Calculated properties

rocksalt GeSe by PBEsol -> volume 21.5 Å^3/atom [expt.: GeSe (Pnma): volume = 22.91 Å³/atom (diffraction)]
InScY$_{2}$N$_{4}$ in I4/mmm by PBE -> volume 13.6 Å^3/atom